Computed values

According to WC, ordered GeZr0.5Ti0.5O3 [P4mm] has a calculated minimum direct energy gap of 2.330 eV. According to DFT (PBE), GeSi4 [R-3m] has a calculated minimum direct energy gap of 1.171 eV. At the HSE06@PBE level, ZnBe5Hg3Cd3S12 [P31m] (-4.5% biaxial strain in the (0001) plane, other dimensions held) shows a calculated minimum direct energy gap of 1.618 eV. According to HSE06@PBE, Hf3Zr3N4O6 [Cm] (+2.25% shear strain between [001] and [100]) has a calculated minimum direct energy gap of 4.430 eV. At the GW (G0W0 from PBE) level, Rb2Ca2AsSb [P4mm] (+0.5% biaxial strain in the (001) plane) shows a calculated minimum direct energy gap of 2.303 eV. At the GW (G0W0 from PBE) level, 2H-SiC [P6_3mc] (-1.2% uniaxial strain along [1-100]) shows a calculated minimum direct energy gap of 4.992 eV. When unstrained SiC (3C, F-43m) is measured, the smallest direct gap is 6.0 eV (298 K). According to HSE06@PBE, FeSi-type RuSi has a calculated minimum direct energy gap of 0.710 eV. Measurements on it find a band gap of 0.26 eV (electrical transport). At the DFT (PBE) level, HfZrGe2O8 [Pmmm] (-1% biaxial strain in the (001) plane) shows a calculated minimum direct energy gap of 1.104 eV.